## GaInS₃ [P6₁, No. 169], In-site Nb, site fraction 1/6
PBEsol results
remark: doubtful
computed largest spacing between adjacent energy levels near the Fermi level: 1.314 eV
experimental value: undoped GaInS3 (P61): band gap 2.73 eV (imaging spectroscopic ellipsometry)

## NiCu3, (001) film, about 13 Å thick ({10-10} on the underlying hexagonal axes), with Fe for the outermost Cu
HSEsol results
computed band gap: 0.0 eV

## Cd3Hg2Zn3S8 [P3m1], neutral S vacancy (site 6 of 8), 48-atom cell
HSE06 results
computed largest spacing between adjacent energy levels near the Fermi level: 1.417 eV
computed energy of the lowest unoccupied state relative to the highest occupied state: 1.417 eV

## Sr₂As [I4/mmm, No. 139], neutral missing Sr atom (8-fold site), 30-site supercell
HSE06 results
remark: doubtful: the moment doesn't fit the electron count, so bands are partly filled on this k-mesh
computed energy of the lowest unoccupied state relative to the highest occupied state: 0.000 eV
total spin magnetic moment of the cell: 1.5 μ_B
maximum spin magnetic moment on a single atom: 0.054 μ_B

## Sn₆AuPd₈ [R3̄, No. 148], Pd-site Pt (12-fold site), site fraction 1/16
PET-OMat-S (machine-learned potential) results
substitution energy: 0.3 eV

## Mg₂Si [Fm3̄m, No. 225], (311) surface, 22.9 Å thick layer
N12 results
surface energy: 1.4 J/m²

## Bi₂Mg₂Ba [I4/mmm, No. 139], (101) surface, 4.4 Å thick layer
HISS results
E_vac − E_VBM: 4.3 eV

## In₂CdS₂Se₂ [C2, No. 5]
HISS results
computed largest spacing between adjacent energy levels near the Fermi level: 2.520 eV
computed energy of the lowest unoccupied state relative to the highest occupied state: 2.520 eV
experimental value: In2CdS2Se2 (phase not stated): band gap 1.95 eV (298 K)

## Fe₂YSiP [I4mm, No. 107], Fe-site Pt, site fraction 1/10
r²SCAN results
N(E) within ~0.4 eV of EF: 0.478 states/eV per atom

## Pb₃S₂Te [P1̄, No. 2], Te-site I, site fraction 1/4
r²SCAN results
lattice parameter a: 4.391 angstrom
lattice parameter b: 7.558 angstrom
lattice constant c: 11.54 angstrom
mean dopant-site bond length (CN = 6): 3.358 angstrom
relative change in mean atomic volume: 1.508 %

## GaZn₂NO₂ [Cmc2₁, No. 36], Ga-site Ge, site fraction 1/6
r²SCAN+rVV10 results
substitution energy: 1.5 eV

## YScGe4 [P2/c]
r²SCAN+SOC results
computed band gap: 0.0 eV

## InZn₁₁Ru₂ [Pmma, No. 51], intermediate pair
r²SCAN results
shortest In–In distance: 3.743 angstrom

## ZnMn₂C [R3̄m, No. 166], (112̄0) surface, 7.0 Å thick layer
r²SCAN results
computed band gap: 0.0 eV

## AuBa₂P [R3̄m, No. 166], neutral missing P atom, 28-site supercell
DD-RSH-CAM results
remark: doubtful
total spin magnetic moment of the cell: 1 μ_B

## AlAgS₂ [Fdd2, No. 43]
PBEsol results
remark: doubtful: it relaxed to a cell whose proportions differ from the given one's by over 8%
volume per atom: 21 Å³/atom
experimental value: AlAgS2 (P3m1): volume 18.14 Å³/atom (diffraction)

## RuNbP [Pnma, No. 62], (001) surface, 7.1 Å thick layer
r²SCAN results
computed band gap: 0.0 eV

## MgScZnIn [F-43m], (110) surface, 12.0 Å film
LDA results
remark: doubtful
N(E) within ~0.2 eV of EF: 0.484 states/eV per atom

## AgInS2 [Pna21], (100) surface, 3.5 Å film
vdW-DF2 results
electron affinity: 4.2 eV

## Sc₆As₅Se [C2/m, No. 12]
r²SCAN+rVV10+SOC results
N(E) within ~0.4 eV of EF: 0.199 states/eV per atom

## TaInOBr₄ [P1, No. 1], neutral missing Br atom (site 1 of 2), 28-atom supercell, referenced to the pure elements
rVV10 results
remark: doubtful: it relaxed to a cell whose proportions differ from the given one's by over 8%
formation energy: 2.7 eV

## Zr2N2Te [P63/mmc], (11-20) surface, 3.7 Å film
r²SCAN+SOC results
remark: doubtful: it includes the strain energy of another functional's geometry
surface energy: 1.0 J/m²

## MoTa₂HfC₄ [I4̄m2, No. 119], neutral missing Mo atom, 32-atom supercell, referenced to the pure elements
r²SCAN results
formation energy: 2.8 eV

## TaSi₂ [P3₂12, No. 153], Ta-site Li, site fraction 1/9
r²SCAN results
substitution energy: 2.4 eV